Simulation summary

## hexagonal SrPdP (P6̄m2)
SevenNet-0 (machine-learned potential) results
Voigt–Reuss–Hill shear modulus: 19.70 GPa
isotropic Young's modulus in the Voigt–Reuss–Hill (VRH) scheme: 54.21 GPa
single-crystal elastic constant C11: 116.1 GPa
single-crystal elastic constant C12: 76.66 GPa
single-crystal elastic constant C13: 47.44 GPa
single-crystal elastic constant C33: 94.89 GPa

## tetragonal Ta₄Ag₇PdCu₄ (I4mm)
MACE-MPA-0 (machine-learned potential) results
Voigt–Reuss–Hill shear modulus: 37.77 GPa
isotropic Young's modulus in the Voigt–Reuss–Hill (VRH) scheme: 102.8 GPa
ω_max(Γ) of the simulation cell: 182.0 cm-1
mixing enthalpy with respect to P4/mmm TaAg₂Cu and P4/mmm TaPd₂Cu: 3.021 meV atom⁻¹
νH: 0.360
longitudinal acoustic velocity (polycrystalline average): 3.817 km/s

## MgCuInTe3 (Cm)
PET-OMat-S (machine-learned potential) results
Voigt–Reuss–Hill shear modulus: 15.77 GPa
isotropic Young's modulus in the Voigt–Reuss–Hill (VRH) scheme: 41.72 GPa
νH: 0.323
longitudinal acoustic velocity (polycrystalline average): 3.463 km/s
aggregate shear-wave velocity VS: 1.772 km/s
ΘD (elastic): 185.7 K

## monoclinic Cd₂HgZn₅S₈ (Cm)
DFT-PBEsol results
Voigt–Reuss–Hill shear modulus: 25.57 GPa
isotropic Young's modulus in the Voigt–Reuss–Hill (VRH) scheme: 68.41 GPa
νH: 0.338

## hexagonal Sc₆RuTeSe (P6̄)
PET-OMAD-S (machine-learned potential) results
Voigt–Reuss–Hill shear modulus: 32.57 GPa
isotropic Young's modulus in the Voigt–Reuss–Hill (VRH) scheme: 85.16 GPa
ω_max(Γ) of the simulation cell: 266.9 cm-1
mixing enthalpy with respect to P6̄2m Sc₆RuSe₂ and P6̄2m Sc₆RuTe₂: 3.159 meV atom⁻¹
νH: 0.307
longitudinal acoustic velocity (polycrystalline average): 4.720 km/s

## In2TaNbO8 (P2)
SevenNet-0 (machine-learned potential) results
Voigt–Reuss–Hill shear modulus: 56.11 GPa
isotropic Young's modulus in the Voigt–Reuss–Hill (VRH) scheme: 150.6 GPa
ω_max(Γ) of the simulation cell: 771.2 cm-1
mixing enthalpy with respect to P2/c InTaO₄ and P2/c InNbO₄: -0.344 meV atom⁻¹
νH: 0.342
longitudinal acoustic velocity (polycrystalline average): 5.796 km/s

## trigonal BaTaRhO₆ (P312)
DFT-PBEsol results
Voigt–Reuss–Hill shear modulus: 34.37 GPa
isotropic Young's modulus in the Voigt–Reuss–Hill (VRH) scheme: 92.01 GPa
single-crystal elastic constant C11: 182.7 GPa
single-crystal elastic constant C12: 95.50 GPa

## monoclinic RhTeBr (P2₁/m)
rVV10 results
Voigt–Reuss–Hill shear modulus: 17.86 GPa
isotropic Young's modulus in the Voigt–Reuss–Hill (VRH) scheme: 46.46 GPa
νH: 0.301

## orthorhombic LaPtNi₃Pd (Imma)
MACE-MPA-0 (machine-learned potential) results
Voigt–Reuss–Hill shear modulus: 55.55 GPa
isotropic Young's modulus in the Voigt–Reuss–Hill (VRH) scheme: 146.3 GPa
ω_max(Γ) of the simulation cell: 273.1 cm-1
νH: 0.317
longitudinal acoustic velocity (polycrystalline average): 4.451 km/s
aggregate shear-wave velocity VS: 2.304 km/s

## RaTe (Fm-3m)
PET-MAD-S 1.6 (machine-learned potential) results
Voigt–Reuss–Hill shear modulus: 13.62 GPa
isotropic Young's modulus in the Voigt–Reuss–Hill (VRH) scheme: 33.96 GPa
single-crystal elastic constant C11: 55.85 GPa
single-crystal elastic constant C12: 5.66 GPa
single-crystal elastic constant C44: 8.81 GPa
νH: 0.247

## NaCl-type stannous telluride
rev-vdW-DF2 results
Voigt–Reuss–Hill shear modulus: 28.83 GPa
isotropic Young's modulus in the Voigt–Reuss–Hill (VRH) scheme: 70.17 GPa
νH: 0.217
lab value: shear modulus = 20.8 GPa (isotropic average of measured elastic constants), Young's modulus = 51.2 GPa (ultrasonic pulse echo), Poisson's ratio = 0.267 (isotropic average of measured elastic constants)

## orthorhombic SrAl₂S₄ (strontium thioaluminate) (Cccm)
PET-MAD-S 1.6 (machine-learned potential) results
Voigt–Reuss–Hill shear modulus: 24.98 GPa
isotropic Young's modulus in the Voigt–Reuss–Hill (VRH) scheme: 62.19 GPa
νH: 0.245
longitudinal acoustic velocity (polycrystalline average): 5.229 km/s
aggregate shear-wave velocity VS: 3.040 km/s
ΘD (elastic): 349.7 K

## BaSrGe3 (Cmcm)
PET-OMAD-S (machine-learned potential) results
Voigt–Reuss–Hill shear modulus: 20.17 GPa
isotropic Young's modulus in the Voigt–Reuss–Hill (VRH) scheme: 51.71 GPa
νH: 0.282
longitudinal acoustic velocity (polycrystalline average): 3.534 km/s
aggregate shear-wave velocity VS: 1.947 km/s
ΘD (elastic): 213.7 K

## orthorhombic ordered ZrI₂.₅Cl₀.₅ (Amm2)
PET-OMat-S+D3(BJ) (machine-learned potential) results
Voigt–Reuss–Hill shear modulus: 8.33 GPa
isotropic Young's modulus in the Voigt–Reuss–Hill (VRH) scheme: 20.80 GPa
νH: 0.249

## hexagonal SrPtZn (P6̄2m)
PET-OMat-S (machine-learned potential) results
Voigt–Reuss–Hill shear modulus: 20.12 GPa
isotropic Young's modulus in the Voigt–Reuss–Hill (VRH) scheme: 54.25 GPa
single-crystal elastic constant C11: 71.21 GPa
single-crystal elastic constant C12: 50.04 GPa
single-crystal elastic constant C13: 51.00 GPa
single-crystal elastic constant C33: 93.95 GPa

## tetragonal NaZnHgGaO₄ (I4̄)
MACE-MPA-0+D3(BJ) (machine-learned potential) results
Voigt–Reuss–Hill shear modulus: 27.06 GPa
isotropic Young's modulus in the Voigt–Reuss–Hill (VRH) scheme: 73.88 GPa
ω_max(Γ) of the simulation cell: 594.8 cm-1
mixing enthalpy with respect to I4̄2m NaHg₂GaO₄ and I4̄2m NaZn₂GaO₄: -9.724 meV atom⁻¹
νH: 0.365
longitudinal acoustic velocity (polycrystalline average): 4.500 km/s

## monoclinic Ba₄Mg₄Si₃Ge (Pm)
DFT (r2SCAN) results
Voigt–Reuss–Hill shear modulus: 22.57 GPa
isotropic Young's modulus in the Voigt–Reuss–Hill (VRH) scheme: 55.71 GPa
mixing enthalpy with respect to Pnma BaMgSi and Pnma BaMgGe: 0.080 meV atom⁻¹
νH: 0.234
longitudinal acoustic velocity (polycrystalline average): 4.040 km/s
aggregate shear-wave velocity VS: 2.381 km/s

## tetragonal TiRu₃RhAl₃ (P4mm)
DFT-PBEsol results
Voigt–Reuss–Hill shear modulus: 113.2 GPa
isotropic Young's modulus in the Voigt–Reuss–Hill (VRH) scheme: 290.0 GPa
single-crystal elastic constant C11: 366.7 GPa
single-crystal elastic constant C12: 149.2 GPa
single-crystal elastic constant C13: 145.4 GPa
single-crystal elastic constant C33: 366.6 GPa

## Hf2Ir (I4/mmm)
MACE-MPA-0 (machine-learned potential) results
Voigt–Reuss–Hill shear modulus: 64.78 GPa
isotropic Young's modulus in the Voigt–Reuss–Hill (VRH) scheme: 174.1 GPa
single-crystal elastic constant C11: 250.1 GPa
single-crystal elastic constant C12: 141.4 GPa
single-crystal elastic constant C13: 150.7 GPa
single-crystal elastic constant C33: 300.1 GPa

## trigonal Ba₃FeNb₂O₉ (P3̄m1)
SevenNet-l3i5 (machine-learned potential) results
Voigt–Reuss–Hill shear modulus: 36.33 GPa
isotropic Young's modulus in the Voigt–Reuss–Hill (VRH) scheme: 99.47 GPa
single-crystal elastic constant C11: 200.8 GPa
single-crystal elastic constant C12: 96.19 GPa
single-crystal elastic constant C13: 81.57 GPa
single-crystal elastic constant C33: 219.5 GPa

## FeCoPd4Ni10 (C2/m)
SevenNet-0 (machine-learned potential) results
Voigt–Reuss–Hill shear modulus: 29.05 GPa
isotropic Young's modulus in the Voigt–Reuss–Hill (VRH) scheme: 82.85 GPa
ω_max(Γ) of the simulation cell: 291.9 cm-1
mixing enthalpy with respect to Immm CoPd₂Ni₅ and Immm FePd₂Ni₅: -0.742 meV atom⁻¹
νH: 0.426
longitudinal acoustic velocity (polycrystalline average): 4.864 km/s

## Ru2CoAl2 (I4/mmm)
PET-OMat-S (machine-learned potential) results
Voigt–Reuss–Hill shear modulus: 79.14 GPa
isotropic Young's modulus in the Voigt–Reuss–Hill (VRH) scheme: 206.0 GPa
single-crystal elastic constant C11: 220.8 GPa
single-crystal elastic constant C12: 157.4 GPa
single-crystal elastic constant C13: 138.2 GPa
single-crystal elastic constant C33: 248.6 GPa

## orthorhombic LaPd₂ZnHg (F222)
MACE-MPA-0 (machine-learned potential) results
Voigt–Reuss–Hill shear modulus: 14.66 GPa
isotropic Young's modulus in the Voigt–Reuss–Hill (VRH) scheme: 41.27 GPa
mixing enthalpy with respect to I4/mmm LaPd₂Zn₂ and I4/mmm LaPd₂Hg₂: 19.07 meV atom⁻¹
νH: 0.407
longitudinal acoustic velocity (polycrystalline average): 3.119 km/s
aggregate shear-wave velocity VS: 1.234 km/s

## MnP-type molybdenum monoarsenide
MACE-MPA-0 (machine-learned potential) results
Voigt–Reuss–Hill shear modulus: 107.0 GPa
isotropic Young's modulus in the Voigt–Reuss–Hill (VRH) scheme: 271.5 GPa
νH: 0.269
longitudinal acoustic velocity (polycrystalline average): 6.217 km/s
aggregate shear-wave velocity VS: 3.497 km/s
ΘD (elastic): 457.7 K

## tetragonal Tl₂PtCl₅Br (I4mm)
MACE-MPA-0 (machine-learned potential) results
Voigt–Reuss–Hill shear modulus: 5.26 GPa
isotropic Young's modulus in the Voigt–Reuss–Hill (VRH) scheme: 13.05 GPa
single-crystal elastic constant C11: 18.67 GPa
single-crystal elastic constant C12: 2.80 GPa
single-crystal elastic constant C13: 5.35 GPa
single-crystal elastic constant C33: 12.00 GPa

## orthorhombic LuMn₂C₂ (Fddd)
MACE-MPA-0 (machine-learned potential) results
Voigt–Reuss–Hill shear modulus: 55.49 GPa
isotropic Young's modulus in the Voigt–Reuss–Hill (VRH) scheme: 153.8 GPa
ω_max(Γ) of the simulation cell: 724.6 cm-1
νH: 0.386
longitudinal acoustic velocity (polycrystalline average): 5.694 km/s
aggregate shear-wave velocity VS: 2.457 km/s

## tetragonal Si₅C₃ (I4̄2m)
DFT-PBEsol results
Voigt–Reuss–Hill shear modulus: 128.2 GPa
isotropic Young's modulus in the Voigt–Reuss–Hill (VRH) scheme: 307.3 GPa
single-crystal elastic constant C11: 298.2 GPa
single-crystal elastic constant C12: 106.8 GPa
single-crystal elastic constant C13: 110.5 GPa
single-crystal elastic constant C33: 279.6 GPa

## trigonal Ta₃Nb₂V₂N₇ (P3m1)
DFT-PBEsol results
Voigt–Reuss–Hill shear modulus: 243.7 GPa
isotropic Young's modulus in the Voigt–Reuss–Hill (VRH) scheme: 592.3 GPa
single-crystal elastic constant C11: 634.8 GPa
single-crystal elastic constant C12: 206.0 GPa
single-crystal elastic constant C13: 150.9 GPa

## rhombohedral Sr₈SnPbO₁₂ (R3̄)
MACE-MPA-0 (machine-learned potential) results
Voigt–Reuss–Hill shear modulus: 41.42 GPa
isotropic Young's modulus in the Voigt–Reuss–Hill (VRH) scheme: 106.5 GPa
ω_max(Γ) of the simulation cell: 532.8 cm-1
νH: 0.286
longitudinal acoustic velocity (polycrystalline average): 4.950 km/s
aggregate shear-wave velocity VS: 2.709 km/s

## Cd4HgSeTe4 (Imm2)
MACE-MPA-0+D3(BJ) (machine-learned potential) results
Voigt–Reuss–Hill shear modulus: 11.35 GPa
isotropic Young's modulus in the Voigt–Reuss–Hill (VRH) scheme: 31.04 GPa
νH: 0.367
longitudinal acoustic velocity (polycrystalline average): 2.987 km/s
aggregate shear-wave velocity VS: 1.367 km/s
ΘD (elastic): 141.7 K

## rhombohedral La₂YLuO₆ (R3)
DFT-PBEsol results
Voigt–Reuss–Hill shear modulus: 48.27 GPa
isotropic Young's modulus in the Voigt–Reuss–Hill (VRH) scheme: 128.5 GPa
ω_max(Γ) of the simulation cell: 555.4 cm-1
mixing enthalpy with respect to R3̄ LaLuO₃ and R3̄ LaYO₃: 0.222 meV atom⁻¹
νH: 0.332
longitudinal acoustic velocity (polycrystalline average): 5.282 km/s

## orthorhombic Hf₃ZrAu₄In₂ (Amm2)
MACE-MPA-0 (machine-learned potential) results
Voigt–Reuss–Hill shear modulus: 40.35 GPa
isotropic Young's modulus in the Voigt–Reuss–Hill (VRH) scheme: 109.6 GPa
ω_max(Γ) of the simulation cell: 181.5 cm-1
mixing enthalpy with respect to P42/mnm Hf₂Au₂In and P42/mnm Zr₂Au₂In: 0.863 meV atom⁻¹
νH: 0.358
longitudinal acoustic velocity (polycrystalline average): 3.702 km/s